{"formula": "Cu3Cl4", "sg": "P-43m", "xc": "r²SCAN+D3", "largest atomic moment [μB]": 0.25, "magnetisation [T]": 0.08, "size of the spin polarisation at Fermi level [%]": 85, "lead of parallel spins over the best other order [meV per magnetic atom]": 5.4}
{"formula": "YSc2Ge", "sg": "P4/mmm", "xc": "DFT-r2SCAN", "density [g/cm³]": 4.42, "energy above competing phases [meV/atom]": 44, "cohesive energy [eV/atom]": 4.61, "states at Fermi level [per eV per atom]": 0.86}
{"formula": "KCuAu₂S₂", "sg": "C2/c", "xc": "DFT-r2SCAN", "formation energy [eV per atom]": -0.54}
{"formula": "ScMn2Fe4Ga4Ge2", "sg": "Immm", "xc": "DFT-r2SCAN", "formation energy [eV per atom]": -0.28}
{"formula": "CdPoO₃", "sg": "R3c", "xc": "r²SCAN+rVV10", "density [g/cm³]": 8.39, "energy above competing phases [meV/atom]": 28, "cohesive energy [eV/atom]": 3.67}
{"formula": "orthorhombic MnP", "sg": "Pnma", "measured": "ordered moment 1.3 μB (for Mn), saturation moment per atom 0.65 μB (single crystal, 0 K)", "xc": "DFT-PBE", "largest atomic moment [μB]": 1.41, "magnetisation [T]": 0.68, "size of the spin polarisation at Fermi level [%]": 55, "lead of parallel spins over the best other order [meV per magnetic atom]": 16}
{"formula": "ZrVGe", "sg": "I4/mmm", "xc": "DFT-r2SCAN", "density [g/cm³]": 7.04}
{"formula": "Mg₂TiO₄", "sg": "Pnma", "measured": "Mg2TiO4 (alloy, Fd-3m): bulk modulus 175 GPa (synchrotron XRD in diamond-anvil cell to 14.9 GPa)", "xc": "DFT-r2SCAN", "bulk modulus [GPa]": 115}
{"formula": "Ni2Hg15O3", "sg": "C2/m", "xc": "DFT-r2SCAN", "formation energy [eV per atom]": -0.23}
{"formula": "Gd2AlSi2", "sg": "Immm", "xc": "DFT-r2SCAN", "remark": "the magnetic order is undecided", "largest atomic moment [μB]": 7.15, "magnetisation [T]": 1.64, "size of the spin polarisation at Fermi level [%]": 42, "lead of parallel spins over the best other order [meV per magnetic atom]": 3}
{"formula": "CsV₂O₅", "sg": "Pmmn", "measured": "CsV2O5 (monoclinic, P21/c): density 3.87 g/cm³", "xc": "DFT-r2SCAN", "density [g/cm³]": 3.91, "energy above competing phases [meV/atom]": 23, "cohesive energy [eV/atom]": 5.61}
{"formula": "Ag₃PO₄", "sg": "Pmn2₁", "measured": "Ag3PO4 (P-43n): volume 13.68 Å³/atom (diffraction)", "xc": "DFT-r2SCAN", "volume [Å³ per atom]": 14.1}
{"formula": "In₂Te₃", "sg": "Pnnm", "measured": "In2Te3 (F-43m): cohesive energy 2.72 eV per atom (heats of formation); In2Te3 (β, sphalerite, F-43m): density 5.73 g/cm³", "xc": "r²SCAN+rVV10", "density [g/cm³]": 5.60, "energy above competing phases [meV/atom]": 42, "cohesive energy [eV/atom]": 2.94}
{"formula": "Ca₂TiTaO₆", "sg": "P2₁/m", "xc": "r²SCAN+U", "largest atomic moment [μB]": 0.66, "magnetisation [T]": 0.00, "lead of parallel spins over the best other order [meV per magnetic atom]": -6}
{"formula": "TlAuTe", "sg": "P2₁3", "xc": "DFT-HSE06", "computed band gap [eV]": 1.09}
{"formula": "GaOBr", "sg": "Pca21", "xc": "r²SCAN+rVV10", "computed least direct gap [eV]": 2.48}
{"formula": "MnCN₂", "sg": "Fdd2", "xc": "a study of an altermagnet's splitting in HSE06 (with r²SCAN's k-mesh correction)", "mean altermagnetic splitting in HSE06 [eV]": 0.185}
{"formula": "Sr2CrOsO6", "sg": "P4/mcc", "measured": "Sr2CrOsO6 (R-3): saturation moment per atom 0.022 μB (polycrystal, 4.5 K, vibrating-sample magnetometry up to 35 T)", "xc": "r²SCAN+U", "net magnetic moment [μB per atom]": 0.00}
{"formula": "K₄Cu₄S₅", "sg": "Cmmm", "xc": "DFT-r2SCAN", "formation energy [eV per atom]": -0.81}
{"formula": "BaBe₂N₂", "sg": "I4/mcm", "xc": "G₀W₀@r²SCAN", "computed excess of the least direct gap over the band gap by G0W0, before the exciton [eV]": 0.04}
{"formula": "CrICl", "sg": "C2/c", "xc": "r²SCAN+U", "density [g/cm³]": 4.00, "energy above competing phases [meV/atom]": 10}
{"formula": "CsMnWBr6", "sg": "Pmma", "xc": "r²SCAN+U+rVV10", "net magnetic moment [μB per atom]": 0.00}
{"formula": "Ba₂IrAuGe₂", "sg": "P2₁", "xc": "DFT-PBE", "net magnetic moment [μB per atom]": 0.00}
{"formula": "A15 Nb₃Ga", "xc": "DFT-PBE", "shear modulus [GPa]": 35, "Young's modulus [GPa]": 98}
{"formula": "Ba2CuO3", "sg": "Immm", "xc": "DFT-PBEsol", "remark": "the magnetic order is undecided", "largest atomic moment [μB]": 0.06, "magnetisation [T]": 0.01, "size of the spin polarisation at Fermi level [%]": 32, "lead of parallel spins over the best other order [meV per magnetic atom]": 1}
{"formula": "Ba10Tb6O15I8", "sg": "P2/m", "xc": "r²SCAN+rVV10", "formation energy [eV per atom]": -3.02}
{"formula": "Sc₂CSe", "sg": "R-3m", "xc": "DFT-r2SCAN", "formation energy [eV per atom]": -1.38}
{"formula": "BaB₂Se₆", "sg": "Cmce", "xc": "DFT-PBE", "net magnetic moment [μB per atom]": 0.00}
{"formula": "Rh₂HfSn", "sg": "Fm-3m", "xc": "DFT-r2SCAN", "volume [Å³ per atom]": 16.8}
{"formula": "TiOsP", "sg": "P-62m", "xc": "r²SCAN+rVV10", "density [g/cm³]": 10.84, "cohesive energy [eV/atom]": 6.61, "states at Fermi level [per eV per atom]": 0.798}
{"formula": "HfNbCr4", "sg": "F-43m", "xc": "DFT-r2SCAN", "net magnetic moment [μB per atom]": 0.00}
{"formula": "PbEu₂I₆", "sg": "P4₂/m", "xc": "DFT-r2SCAN", "largest atomic moment [μB]": 6.94, "magnetisation [T]": 0.28, "lead of parallel spins over the best other order [meV per magnetic atom]": 0.0}